{"compound": "zinc blende GaN with Sc on 16.7% of the cation sites", "system": "stress-free, one quasi-random Ga40Sc8N48 cell", "method": "r2SCAN+rVV10", "unit-cell edge length a [Å]": 4.552}
{"compound": "wz-AlN with a cation-site Y concentration of 8.33%", "system": "(0001) film at +3% biaxial strain, one quasi-random Al44Y4N48 cell", "method": "DFT-LDA", "remark": "not checked against measurements", "unit-cell edge length a [Å]": 3.244, "unit-cell parameter c [Å]": 4.861}
{"compound": "Pca2₁ Hf0.5Zr0.5O2 with 6.25% Ba on cation sites, compensated by vacancies on 3.12% of O sites", "system": "(001) film at -2% biaxial strain, one quasi-random Hf15Zr15Ba2O62 cell", "method": "r2SCAN meta-GGA", "remark": "not checked against measurements", "unit-cell edge length a [Å]": 5.206, "cell length b [Å]": 4.950, "unit-cell parameter c [Å]": 5.205}
{"compound": "sphalerite-type AlN with Er occupying 50% of the cation sublattice", "system": "stress-free, one quasi-random Al24Er24N48 cell", "method": "DFT-LDA", "remark": "not checked against measurements", "unit-cell edge length a [Å]": 4.727}
{"compound": "La-substituted Al0.75Sc0.25N in the rocksalt structure (La cation-site fraction 4.17%)", "system": "stress-free, one quasi-random Al34Sc12La2N48 cell", "method": "DFT (PBEsol)", "remark": "not checked against measurements", "unit-cell edge length a [Å]": 4.246}
{"compound": "TiO2:Ce (rutile, 3 Ce_Ti in 8 f.u.)", "system": "one quasi-random cell, stress-free, space group C2, the ideal rutile cell's axes a ≤ b", "method": "r2SCAN+rVV10", "remark": "not checked against measurements", "unit-cell edge length a [Å]": 4.855, "unit-cell dimension b [Å]": 4.855, "c-axis length [Å]": 3.184, "formula-unit volume [Å^3]": 37.46, "maximum angular distortion of the unit cell from 90° [deg]": 3.2}
{"compound": "rs-Al0.75Sc0.25N doped with 18.8 cat.% Zn and compensated by V_N on 6.25% of the N sites", "system": "stress-free, one quasi-random Al27Sc12Zn9N45 cell", "method": "DFT-LDA", "remark": "not checked against measurements", "unit-cell edge length a [Å]": 4.188}
{"compound": "C14 Be2Mo", "method": "r2SCAN meta-GGA", "lattice parameter along the a axis [Å]": 4.438, "c-axis length [Å]": 7.290, "experimental value": "a = 4.448, c = 7.31 Å (C14)"}
{"compound": "HfO2, polar orthorhombic Pca21 structure, O sublattice 1.56% vacant with no charge compensation", "system": "(111) film at +2% biaxial strain, Hf32O63 cell", "method": "DFT-LDA", "remark": "not checked against measurements", "unit-cell edge length a [Å]": 5.225, "cell length b [Å]": 5.019, "unit-cell parameter c [Å]": 5.022}
{"compound": "orthorhombic Cu3Ge", "system": "with the a axis shorter than b", "method": "DFT (PBEsol)", "lattice parameter along the a axis [Å]": 4.1581, "unit cell dimension b [Å]": 5.2073, "c-axis length [Å]": 4.5158, "experimental value": "a = 4.2 Å (on the paper's own axes)"}
{"compound": "wurtzite-type AlN with zinc substituted on 8.33% and silicon on 8.33% of the cation sites", "system": "(0001) film at -2% biaxial strain, one quasi-random Al40Zn4Si4N48 cell", "method": "r2SCAN+rVV10", "remark": "not checked against measurements", "unit-cell edge length a [Å]": 3.039, "unit-cell parameter c [Å]": 5.043}
{"compound": "anatase TiO2/GeO2 (001) superlattice", "system": "2 and 2 cation planes in turn, stress-free, space group P21/m, the ideal anatase cell's axes a ≤ b", "method": "r2SCAN+rVV10", "remark": "not checked against measurements", "unit-cell edge length a [Å]": 3.694, "unit-cell dimension b [Å]": 3.735, "c-axis length [Å]": 9.471, "formula-unit volume [Å^3]": 32.66, "maximum angular distortion of the unit cell from 90° [deg]": 0.2}
{"compound": "Pca2₁ Hf0.5Zr0.5O2 with 18.8% In on cation sites, compensated by vacancies on 4.69% of O sites", "system": "stress-free, one quasi-random Hf13Zr13In6O61 cell", "method": "r2SCAN+rVV10", "remark": "not checked against measurements; the polar phase is strongly distorted; a more distorted form of the stress-free polar phase is lower", "unit-cell edge length a [Å]": 5.205, "cell length b [Å]": 5.084, "unit-cell parameter c [Å]": 5.091}
{"compound": "polar orthorhombic (Pca21) ZrO2 with Ce on 6.25% of the cation sites, with the dopants filling adjacent cation planes in turn, normal to the polar phase's c axis", "system": "stress-free, Zr30Ce2O64 cell", "method": "r2SCAN meta-GGA", "unit-cell edge length a [Å]": 5.305, "cell length b [Å]": 5.100, "unit-cell parameter c [Å]": 5.124}
{"compound": "NiAs-type BiNi", "space_group": "P6_3/mmc", "method": "DFT (PBEsol)", "lattice parameter along the a axis [Å]": 4.1075, "c-axis length [Å]": 5.1647, "experimental value": "a = 4.078, c = 5.371 Å (NiAs type)"}
{"compound": "perovskite (SrTiO3)_8 cell with 1 O missing and Y occupying 2 of the Ti positions", "system": "lowest arrangement found, stress-free, space group P1, pseudocubic axes a ≤ b ≤ c", "method": "DFT-LDA", "remark": "not checked against measurements", "unit-cell edge length a [Å]": 3.928, "unit-cell dimension b [Å]": 3.932, "c-axis length [Å]": 4.019, "formula-unit volume [Å^3]": 62.07, "mean metal–anion–metal bridging angle between octahedra [deg]": 159.6, "maximum angular distortion of the unit cell from 90° [deg]": 0.2}
{"compound": "Pca2₁ Hf0.5Zr0.5O2 with 6.25% Gd on cation sites, compensated by vacancies on 1.56% of O sites", "system": "(111) film at -1% biaxial strain, one quasi-random Hf15Zr15Gd2O63 cell", "method": "DFT-LDA", "remark": "not checked against measurements", "unit-cell edge length a [Å]": 5.184, "cell length b [Å]": 5.000, "unit-cell parameter c [Å]": 5.038}
{"compound": "perovskite SrTiO3 with 4 Ca for Sr in 8 formula units", "system": "one quasi-random cell, (001) film at -2% biaxial strain, space group P42mc, pseudocubic axes a ≤ b", "method": "DFT (PBEsol)", "remark": "not checked against measurements; for one orientation of the dopants", "unit-cell edge length a [Å]": 3.786, "unit-cell dimension b [Å]": 3.786, "c-axis length [Å]": 4.014, "formula-unit volume [Å^3]": 57.52}
{"compound": "wz-GaN with a cation-site Lu concentration of 16.7%", "system": "(0001) film at -3% biaxial strain, one quasi-random Ga40Lu8N48 cell", "method": "r2SCAN meta-GGA", "remark": "not checked against measurements", "unit-cell edge length a [Å]": 3.174, "unit-cell parameter c [Å]": 5.360}
{"compound": "CsCl-type ScZn", "method": "DFT (PBEsol)", "lattice parameter along the a axis [Å]": 3.301, "experimental value": "a = 3.35 Å (CsCl type, 298 K)"}
{"compound": "sphalerite-type AlN with Lu occupying 8.33% of the cation sublattice", "system": "stress-free, one quasi-random Al44Lu4N48 cell", "method": "r2SCAN meta-GGA", "remark": "not checked against measurements", "unit-cell edge length a [Å]": 4.432}
{"compound": "layered hexagonal (held flat) GaN with Mg on 33.3% of the cation sites and Ta on 16.7% of the cation sites", "system": "stress-free, one quasi-random Ga24Mg16Ta8N48 cell", "method": "DFT (PBEsol)", "remark": "not checked against measurements", "unit-cell edge length a [Å]": 3.479, "unit-cell parameter c [Å]": 4.428}
{"compound": "Hf-substituted Al0.67Sc0.33N in the zinc blende structure, 18.8% of cation sites, charge-balanced by empty cation sites (6.25% of cation sites)", "system": "stress-free, one quasi-random Al20Sc16Hf9N48 cell", "method": "r2SCAN+rVV10", "remark": "not checked against measurements", "unit-cell edge length a [Å]": 4.657}
{"compound": "Pca2₁ ZrO2 with 6.25% Sc on cation sites, compensated by vacancies on 1.56% of O sites", "system": "(111) film at -2% biaxial strain, one quasi-random Zr30Sc2O63 cell", "method": "DFT-LDA", "remark": "not checked against measurements", "unit-cell edge length a [Å]": 5.155, "cell length b [Å]": 4.976, "unit-cell parameter c [Å]": 5.019}